First-principles data

| compound | space group | method | remark | result | experimental value |
|---|---|---|---|---|---|
| Sr2YOsO6 | P21/c | r²SCAN | - | density 6.63 g/cm³; energy above competing phases -56 meV/atom; cohesive energy 6.04 eV/atom | - |
| hexagonal Nb2FeCo3 | P63/mmc | r²SCAN | - | largest atomic moment 2.73 μB; magnetisation 0.00 T; size of the spin polarisation at Fermi level 0.00 %; lead of parallel spins over the best other order -7 meV per magnetic atom | - |
| half-Heusler zirconium nickel tin | F-43m | HSE | - | calculated least direct gap 1.23 eV | smallest direct gap 1.0 eV (half-Heusler, single crystal, optical reflectivity with Kramers-Kronig analysis) |
| hexagonal lithium borohydride | - | r²SCAN | - | density 0.66 g/cm³; energy above competing phases 35 meV/atom; cohesive energy 3.19 eV/atom | LiBH4 (Pnma): density 660 kg/m³ (298 K) |
| Zr3Co8Cu | R3m | r²SCAN | - | volume 13.4 Å³/atom | - |
| WMn2B4 | Immm | r²SCAN | - | density 9.36 g/cm³; cohesive energy 5.97 eV/atom; states at Fermi level 0.30 per eV per atom | - |
| pyroxmangite (manganese metasilicate) | - | r2SCAN+U | not an altermagnet | spin polarisation of a current along its best direction 0.00 %; largest altermagnetic splitting 0.00 eV; mean altermagnetic splitting 0.000 eV | - |
| orthorhombic AlSiP3 | Pnma | HSE | - | calculated least direct gap 1.90 eV | - |
| hexagonal V4GaC3 | P63/mmc | r²SCAN | - | energy of formation -0.60 eV/atom | - |
| glauberite sodium calcium sulfate | - | r²SCAN | - | density 2.82 g/cm³; energy above competing phases 0 meV/atom; cohesive energy 4.69 eV/atom | density 2.81 g/cm³ (glauberite, specific gravity) |
| (105) tetragonal Y2Zr8O19 surface | P-4m2 | r²SCAN | - | surface energy 1.03 J/m2 | - |
| monoclinic BaMg2Cu2 | C2/m | r²SCAN | - | volume 24.7 Å³/atom | - |